Computed values

Compound; Space group; Method; Atomic volume [Å^3/atom]; measured
CaBe2Ge2; P4/nmm; DFT-LDA; 15.0; volume = 16.03 Å³/atom (diffraction)